{"formula": "Al2GaInSb2As2", "sg": "Cm, no. 8", "case": "uniaxial strain ∥ [010]: +3.6%", "xc": "vdW-DF-C09", "calculated energy band gap [eV]": 0.29}
{"formula": "K2NaLiZn2Te4", "sg": "C222", "xc": "GGA-PBEsol", "calculated lowest direct bandgap [eV]": 1.315}
{"formula": "Cr2ZrSiC4", "sg": "P3m1, no. 156", "xc": "MACE-MPA-0 (machine-learned potential)", "E_form [eV per atom]": 0.26}
{"formula": "SnPbSr2O6", "sg": "P2_1/c, no. 14", "case": "under 12 GPa pressure", "xc": "r²SCAN", "lowest Γ-point phonon frequency excluding acoustic modes (imaginary reported as negative) [1/cm]": 89.10}
{"formula": "Al2GaYN4", "sg": "Pmm2, no. 25", "case": "fixed ScGaAl2N4 cell", "xc": "GGA-PBEsol", "static dielectric constant ε_0": 10.4}
{"formula": "Al2InP3", "sg": "Pmn2_1, no. 31", "case": "fixed InAl2As3 cell", "xc": "r2SCAN+D3(BJ)", "calculated energy band gap [eV]": 1.72}
{"formula": "HgNa2S2", "sg": "I4/mmm, no. 139", "xc": "HSE06", "calculated lowest direct bandgap [eV]": 2.852}
{"formula": "AlFeCo2", "sg": "P4/mmm, no. 123", "xc": "PET-OMat-S (machine-learned potential)", "bulk modulus B_0 [GPa]": 182}
{"formula": "MoFeLaC2", "sg": "I-4m2, no. 119", "xc": "TM", "mean density of states in a window of roughly ±0.4 eV centred on E_F [states/eV per atom]": 0.643, "excess enthalpy over a mechanical mixture of I4/mmm LaFe2C2 and I4/mmm LaMo2C2 [meV atom⁻¹]": 30.80}
{"formula": "orthorhombic perovskite InYO3", "case": "+1.6% biaxial strain parallel to (010)", "xc": "DD-r2SCANH", "calculated energy band gap [eV]": 5.21, "experimental value": "unstrained InYO3 (P63cm): band gap = 3.8 eV (powder, diffuse reflectance edge)"}
{"formula": "LaIrSiC", "sg": "P4/nmm", "xc": "GGA-PBEsol", "remark": "without LO-TO splitting", "highest phonon wavenumber at q = 0 (without LO–TO splitting) [1/cm]": 823}
{"formula": "α-Li3BN2", "case": "under 5 GPa pressure", "xc": "DD-RSH-CAM", "calculated energy band gap [eV]": 5.84}
{"formula": "NiCuIr2", "sg": "I-4m2, no. 119", "xc": "r²SCAN", "lowest Γ-point phonon frequency excluding acoustic modes (imaginary reported as negative) [1/cm]": 139.6}
{"formula": "V4Ge3Sn", "sg": "R3m, no. 160", "xc": "GGA-PBEsol", "remark": "without LO-TO splitting", "highest phonon wavenumber at q = 0 (without LO–TO splitting) [1/cm]": 303}
{"formula": "Sn2Pb3S2Se3", "sg": "R3m, no. 160", "xc": "r2SCAN+rVV10", "E_form [eV per atom]": -0.60}
{"formula": "Ga3ZnHf2", "sg": "R-3m, no. 166", "xc": "HSE06", "mean density of states in a window of roughly ±0.2 eV centred on E_F [states/eV per atom]": 0.314}